Calculated properties

Zn3Mg4O7 (No. 166), under biaxial strain of +2.4% in the (0001) plane by r2SCAN meta-GGA -> volume 9.8 Å³ per atom
NbTi2Zr2N5 (No. 71), under biaxial strain of -1.5% in the (100) plane by LAK -> density of states within about 0.2 eV of the Fermi level 0.404 states/eV per atom
Sr2BaO3 (No. 164), P-3m1 chemical order, 17% hetero-pairs by DFT (PBEsol) -> volume 18.1 Å³ per atom
InS (indium monosulfide), freestanding sheet, uniaxial strain εyy = -0.75%, y in-plane and ⊥ shortest lattice vector by MACE-MPA-0 (machine-learned potential) -> energy relative to the unstrained cell 0.352 meV/atom, uniaxial stress, positive in tension -0.443 N/m
Ni2Ti2HfSi3 (No. 6), under biaxial strain of +2% in the (001) plane by DFT (PBEsol) -> longest distance from Si to its first shell of neighbours 2.813 Å, strain normal to the (001) plane -3.181 %
rhombohedral lithium niobate (No. 161), under 6 GPa by DFT (PBEsol) -> calculated smallest direct gap 3.647 eV; vs experiment: LiNbO3 (R3c) at ambient pressure: smallest direct gap = 4.3 eV (single crystal, 298 K, direct transition)
Heusler AlRu2Ti by DFT-LDA -> density of states within about 0.2 eV of the Fermi level 0.865 states/eV per atom, mean Fermi velocity 3.456 10⁵ m/s
BiMg14LiO16 (No. 123), under biaxial strain of -1% in the (001) plane by DFT (PBEsol) -> calculated smallest direct gap 2.366 eV
Al2GaScN4 (No. 99), under uniaxial strain of -3% in the [100] direction by PET-OMat-S (machine-learned potential) -> volume 9.5 Å³ per atom
Pt2ZrSe6 (No. 164) by GFN1-xTB (tight binding) (remark: doubtful: it relaxed to a cell whose proportions differ from the given one's by over 8%; without LO-TO splitting) -> highest zone-center phonon 216 cm⁻¹
wurtzite aluminum nitride, under 12 GPa by DFT-LDA -> electron effective mass 0.33 electron masses
NbSe2 (niobium diselenide), freestanding sheet, isotropic in-plane strain of +2.4% by DFT (PBE) -> work function 5.62 eV
rh-indium oxide, under +4.5% shear between [1-100] and [0001] by HSE06@PBE -> calculated smallest direct gap 2.659 eV; vs experiment: unstrained In2O3 (Ia-3): optical gap = 3.7 eV
CrCoS2Cl2, freestanding sheet by DFT (PBEsol) -> mean distance to the nearest neighbour 2.273 Å, height between the outermost atoms 5.239 Å, lattice constant a 3.320 Å, lattice constant b 4.531 Å, mean distance from the Cl site to its 2 nearest neighbours 2.296 Å
Mn2SrO4 (No. 15), under uniaxial strain of +1.5% in the [100] direction by DFT (PBE) (remark: doubtful) -> hole mass (harmonic mean over directions) 2.350 m_e
Ga7P5As2 (No. 160), under biaxial strain of -1.5% in the (10-10) plane by GFN1-xTB (tight binding) -> energy relative to the unstrained cell 4.166 meV/atom, mean in-plane stress, positive in tension -1.980 GPa
Ga3N2Sb (No. 186) by DFT (PBE) -> density of states within about 0.4 eV of the Fermi level 0.196 states/eV per atom
NbMoSn2S8 (Pmm2), +0.75% biaxial strain in the (010) plane by DFT-LDA -> density of states within about 0.4 eV of the Fermi level 0.452 states/eV per atom
NbScBa2O6 (No. 25) by DFT (PBEsol) -> volume 13.9 Å³ per atom
YScN2 (No. 141) by DFT (PBEsol) -> formation energy -1.93 eV per atom
CrZrN2 (No. 164) by DFT (PBEsol) (remark: not the ground state) -> density 6.830 g/cm³, mean distance to the nearest neighbour 2.143 Å, lattice constant a 3.009 Å, lattice constant c 5.309 Å, mean distance from the Cr site to its 6 nearest neighbours 2.097 Å
NiCu2O2F (No. 164) by PBE+U -> magnetic moment 0.17 μB per atom
orthorhombic SiS2 (Ibam) by PBE+D3(BJ) -> lattice constant a 5.393 Å, lattice constant b 9.556 Å, lattice constant c 5.520 Å, density 2.153 g/cm³, mean distance to the nearest neighbour 2.139 Å; vs experiment: a = 5.564 Å (structure determination, on the paper's own axes), density = 2.04 g/cm³ (orthorhombic)
CsCl-type AlPd by DFT (PBEsol) -> density 7.834 g/cm³, mean distance to the nearest neighbour 2.638 Å, lattice constant a 3.047 Å, mean distance from the Al site to its 8 nearest neighbours 2.638 Å; vs experiment: density = 7.812 g/cm³ (cubic, phase stable above 1128 K, X-ray), a = 3.053 Å (B2, high-temperature phase, 560-700 C)